Q: What does rev-vdW-DF2 give for Sb$_{4}$S$_{3}$ [R-3m] ((0001) plane strained biaxially by -2%)?
A: The energy relative to the unstrained structure is 5.706 meV per atom and the mean in-plane normal stress in the tension-positive convention is -1.738 GPa.

Q: What does PBEsol give for CeFeSi [P4/nmm] (+2.25% biaxial strain in the (001) plane)?
A: The ε$_{zz}$ (z normal to the (001) plane) is -1.487 %.

Task: estimate the rev-vdW-DF2 result for Pt$_{5}$PbP [P4/mmm] ((110) plane strained biaxially by -2.4%).
Answer: average DOS within approximately ±0.2 eV of the Fermi level 0.421 states/eV per atom

Q: What does PBEsol give for NiAg6Al [P4/mmm]?
A: The wavenumber of the lowest-lying optical phonon at the Brillouin zone centre (negative if imaginary) is 87.28 1/cm.

Task: estimate the r²SCAN result for CoPt4 [I4/mmm] (spins ferromagnetic).
Answer: average DOS within approximately ±0.4 eV of the Fermi level 1.089 states/eV per atom, spin polarization near the Fermi level -23.60 % and highest spin magnetic moment among all atomic sites 2.190 Bohr magnetons

Q: What does PBEsol give for Ag$_{2}$CuIn$_{2}$ [I4mm]?
A: The E$_{form}$ is 0.06 eV per atom.

In experiments on C24H28N2O4 (C2/c), a = 25.558, b = 5.754, c = 18.256 Å (single crystal, 173 K, single-crystal X-ray diffraction, on the paper's own axes).
Q: What does r2SCAN+D3(BJ) give for C$_{24}$H$_{28}$N$_{2}$O$_{4}$ [C2/c] (P = 1 GPa)?
A: The a is 24.73 Å, the b lattice parameter is 5.340 Å, the cell length c is 17.94 Å, the volumetric mass density is 1.398 g/cm3, the mean distance to the closest neighbouring atom is 1.146 Å and the shortest H–neighbor distance in the first coordination shell is 1.023 Å.

Q: What does PET-OMAD-S+D3(BJ) (machine-learned potential) give for ZrPt$_{2}$S$_{6}$ [C2/m] (uniaxially strained by -1.5% along [010], zero transverse strain) (remark: doubtful: it relaxed to a cell whose proportions differ from the given one's by over 8%)?
A: The energy relative to the unstrained structure is 2.316 meV per atom and the uniaxial tensile stress (negative in compression) is -2.753 GPa.

Task: estimate the r²SCAN result for MgZr$_{4}$In$_{5}$ [P4/mmm].
Answer: a 3.154 Å, cell length c 22.15 Å, volumetric mass density 7.260 g/cm3 and mean distance to the closest neighbouring atom 3.136 Å

Task: estimate the rMS-RPBEl result for C$_{10}$H$_{6}$B$_{2}$F$_{4}$N$_{4}$ [C2/m] (P = 2 GPa).
Answer: calculated minimum direct band gap 3.927 eV

Q: What does PBEsol give for TiZrO4 [C2/m]?
A: The volume is 13.2 Å³/atom.

Task: estimate the BEEF-vdW result for TaMoN [P4/nmm] (P = 1.5 GPa).
Answer: average DOS within approximately ±0.2 eV of the Fermi level 0.272 states/eV per atom